First-principles data

According to HISS, Hf2Ge (No. 140) (-2% biaxial strain in the (001) plane) has a theoretical band gap of 0.00 eV. In the lab, unstrained Hf2Ge (I4/mcm) shows a band gap of 0 eV (metallic, no gap).